We ran GGA-PBE on Al3Ga2InP6 (P31m, No. 157) and found that its atomic volume is 21.7 Å^3/atom.
We ran MACE-MPA-0 (machine-learned potential) on Na2TeO3 (P-3) and found that its isotropic shear modulus μ (Hill approximation) is 16.00 GPa, its E_VRH is 40.98 GPa, its single-crystal elastic constant C11 is 73.60 GPa, its single-crystal elastic constant C12 is 24.80 GPa, its single-crystal elastic constant C13 is 7.24 GPa and its single-crystal elastic constant C33 is 59.40 GPa.
When the Au(110) surface (Fm-3m, No. 225) (11.4 Å thin film) is calculated with r2SCAN meta-GGA, the density of electronic states g(E) within roughly 0.2 eV on either side of the Fermi level is 0.324 states/eV per atom.
We ran DFT-LDA on hexagonal NiSe (P63/mmc) and found that its atomic volume is 14.3 Å^3/atom. Experiment gives it a volume of 15.55 Å³/atom (diffraction).